At the DFT (PBEsol) level, zircon LuVO4 (under 6 GPa pressure) shows a calculated minimum direct band gap of 2.911 eV. As measured, LuVO4 (I41/amd) at ambient pressure has a band gap of 3.8 eV (single crystal).
According to B1WC, BiSb3Te6 (Cm) has a calculated minimum direct band gap of 0.607 eV. Experiment gives BiSb3Te6 (alloy, R-3m) a band gap of 0.17 eV (FTIR absorption edge).